DFT results

- CuAlF5 [Immm]: rSCAN net magnetic moment μ 0.14 μ_B/atom
- copper(I) azide (CuN3) [I4_1/amd], under an applied pressure of 8 GPa: rev-vdW-DF2 atomic volume 9.9 Å³ per atom
- Ga2AlNAs2 [P3m1]: PET-OMat-S (machine-learned potential) atomic volume 19.5 Å³ per atom
- MnFe3Pd3Ni [Pmm2], under an applied pressure of 8 GPa: PBEsol net magnetic moment μ 1.69 μ_B/atom
- Hf3FeRh2 [P4/mmm]: optB86b-vdW net magnetic moment μ 0.05 μ_B/atom
- Co5Ag3 [P3m1], no spin: r2SCAN density of states N(E) averaged over approximately EF ± 0.2 eV 2.148 states/eV per atom, ΔE vs. the FM-initialized calculation 653.5 meV per Co atom
- Ba5Bi2OSe [P4/mmm]: PBEsol effective mass of electrons 0.16 m_e
- Rh3Au [Pm-3m]: PBEsol atomic volume 14.3 Å³ per atom
- Eu2BiSb2 [Immm]: PET-OMat-S (machine-learned potential) (remark: without LO-TO splitting) highest optical phonon frequency at Γ 133 1/cm
- platinum diselenide (PtSe2) [P2_1/c]: r²SCAN+rVV10 atomic volume 22.5 Å³ per atom; vs observed: PtSe2 (P-3m1): volume = 20.18 Å³/atom (diffraction)
- Ca4Ti3O10 [I4/mmm], using the Ca4Zr3O10 cell parameters: HSE06 average distance from each atom to its closest neighbor 2.132 angstrom, ⟨d⟩ from the Ti site to its 6 NNs 2.025 angstrom
- hexagonal LiO [P63/mmc]: G0W0+BSE lowest direct exciton binding energy 2.551 eV, excitation energy of the lowest-lying bright excitonic state 4.176 eV, refractive index at 589 nm including excitonic effects 1.606